Calculations on a 2D sheet of WSeTe with HSE06@PBE yield a computed widest gap near the Fermi level of 1.846 eV and a computed gap between filled and empty levels of 1.846 eV.
In experiments on undoped CdGa2Se4 (I-4), the band gap is 2.43 eV. With optB86b-vdW, we obtain for a neutral Ga-on-Cd antisite in defect chalcopyrite CdGa2Se4 (space group I-4) (under +3% of biaxial strain in the (001) plane, 35-atom cell) a computed widest gap near the Fermi level of 1.147 eV and a computed gap between filled and empty levels of 0.000 eV.
With HSE, we obtain for Si9Ge3N16 (space group P1) a computed widest gap near the Fermi level of 5.621 eV and a computed gap between filled and empty levels of 5.621 eV.
Calculations on a neutral Cl vacancy (10-fold site) in KLaCl4 (space group R-3m) (24-atom cell) with HSE06@PBE yield a computed widest gap near the Fermi level of 5.349 eV, a computed gap between filled and empty levels of 1.415 eV, a net spin moment of the cell of 1 μB and a largest spin moment on one atom of 0.104 μB.
Calculations on Ga2Al3P2As3 (space group Cm) with GGA-PBE yield a computed widest gap near the Fermi level of 1.488 eV and a computed gap between filled and empty levels of 1.488 eV.
With LDA, we obtain for HfGe2SiO8 (space group Pmmm) a computed widest gap near the Fermi level of 1.326 eV and a computed gap between filled and empty levels of 1.326 eV.
Calculations on Nb substituting for Hf in HfZr4O10 (space group I4/m) (1 in 4) with HSE03 yield a computed widest gap near the Fermi level of 2.334 eV, a computed gap between filled and empty levels of 1.556 eV, a net spin moment of the cell of 1 μB and a largest spin moment on one atom of 0.581 μB.
With r²SCAN+rVV10, we obtain for a neutral vacant oxygen site (4-fold site) in ScTaO4 (space group C2/c) (24-atom cell) a computed widest gap near the Fermi level of 2.559 eV and a computed gap between filled and empty levels of 1.383 eV.
Calculations on Si substituting for Sb in In3AlSb2As2 (space group C2) (25% Si) with revTPSS yield a computed widest gap near the Fermi level of 0.393 eV and a computed gap between filled and empty levels of 0.000 eV.
Calculations on a neutral vacant selenium site (next to 3 Ge) in SnGe3TeSe3 (space group Pm) (32-atom cell) with GGA-PBEsol yield a computed widest gap near the Fermi level of 0.457 eV and a computed gap between filled and empty levels of 0.457 eV.
With r²SCAN, we obtain for Sn2Ge2SSe3 (space group Pm) a computed widest gap near the Fermi level of 0.726 eV and a computed gap between filled and empty levels of 0.726 eV.
As measured, In2O3 (R-3c) has an optical gap of 3.7 eV (corundum (α)). Calculations on rh-In2O3 with HSE yield a computed widest gap near the Fermi level of 2.732 eV and a computed gap between filled and empty levels of 2.732 eV.
Experiment gives Zn0.6Mg0.4O (alloy, wurtzite, P63mc) an optical gap of 4.35 eV (film, 298 K, approximate, excitonic absorption edge, barrier layers, optical transmittance). Calculations on Mg2Zn3O5 (space group R3m) with r²SCAN yield a computed widest gap near the Fermi level of 1.650 eV and a computed gap between filled and empty levels of 1.650 eV.
Calculations on a silicon atom occupying a phosphorus lattice site (site 2 of 4) in GaAl4P4As (space group Cm) (1 in 12) with GGA-PBE yield a computed widest gap near the Fermi level of 1.348 eV and a computed gap between filled and empty levels of 0.000 eV.
With HSE, we obtain for Mg3Zn3S5Se (space group P3m1) a computed widest gap near the Fermi level of 3.053 eV and a computed gap between filled and empty levels of 3.053 eV.
Experimentally, YPO4 (I41/amd) has an optical gap of 8.55 eV (powder, 7 K, exciton peak in VUV luminescence excitation spectrum). With HSE06@PBE, we obtain for zircon-type YPO4 a computed widest gap near the Fermi level of 7.982 eV and a computed gap between filled and empty levels of 7.982 eV.
In experiments on undoped PbBi2Te4 (phase not stated), the band gap is 0.2 eV (approximate). With LDA, we obtain for a neutral bismuth-on-lead antisite in PbBi2Te4 (space group R3m) (28-atom cell) (remark: doubtful: the k-points may have missed a band edge, or a crossing of bands) a computed widest gap near the Fermi level of 0.284 eV.
When undoped GaN (hexagonal, P63mc) is measured, the band gap is 3.45 eV. Calculations on a zinc atom occupying a gallium lattice site in GaN (25% Zn) with GGA-PBEsol yield a computed widest gap near the Fermi level of 1.195 eV and a computed gap between filled and empty levels of 0.000 eV.
Calculations on InGa2P3 (space group P3m1) with SCAN yield a computed widest gap near the Fermi level of 1.274 eV and a computed gap between filled and empty levels of 1.274 eV.
As measured, MgZnO2 (alloy, P63mc) has a band gap of 4.5 eV (film). Calculations on a neutral magnesium-on-zinc antisite in MgZnO2 (space group R-3m) (under +2.4% of biaxial strain in the (0001) plane ({111} on the underlying cubic axes), 28-atom cell) with PBE+D3(BJ) yield a computed widest gap near the Fermi level of 2.568 eV and a computed gap between filled and empty levels of 2.568 eV.
With GGA-PBEsol, we obtain for ScInN2 (space group P4/mmm) a computed widest gap near the Fermi level of 0.558 eV and a computed gap between filled and empty levels of 0.558 eV.
With HSE06@PBE, we obtain for K2HgO2 (space group I4/mmm) a computed widest gap near the Fermi level of 3.575 eV and a computed gap between filled and empty levels of 3.575 eV.
In experiments on Cd0.2Zn0.8Se (alloy, zincblende, F-43m), the band gap is 2.37 eV (film, 300 K, spectroscopic ellipsometry). With GGA-PBEsol, we obtain for a phosphorus atom occupying a selenium lattice site (site 5 of 5) in CdZn4Se5 (space group Cm) (1 in 15) (remark: doubtful: the moment doesn't fit the electron count, so bands are partly filled on this k-mesh) a computed widest gap near the Fermi level of 0.576 eV and a computed gap between filled and empty levels of 0.000 eV.
With HSE06@PBE, we obtain for a neutral vacant hafnium site in scheelite-type HfGeO4 (24-atom cell) a computed widest gap near the Fermi level of 5.673 eV and a computed gap between filled and empty levels of 5.673 eV.